First-principles data

CuAu-ordered GaAlN2 in P-4m2, -0.5% biaxial strain in the (001) plane by PBEsol on HSE06 bands + SOC => out-of-plane component of the electron mobility μn under in-plane strain (300 K) 906.3 cm² V⁻¹ s⁻¹, directionally averaged hole mobility at 300 K 68.34 cm² V⁻¹ s⁻¹, average hole drift mobility in the plane of strain at 300 K 73.26 cm² V⁻¹ s⁻¹, 300 K hole mobility in the direction normal to the strained plane 58.51 cm² V⁻¹ s⁻¹; vs expt.: Al0.5Ga0.5N (alloy, P63mc): electron mobility = 33.6 cm²/(V s) (film, doped, 1.4e+18 carriers per cm³, 295 K, Hall mobility, van der Pauw Hall effect); Al0.5Ga0.5N (alloy, wurtzite, P63mc): hole mobility = 2.7 cm²/(V s) (film, 2.2e+17 carriers per cm³, p-type, Mg-doped, on AlN/sapphire template)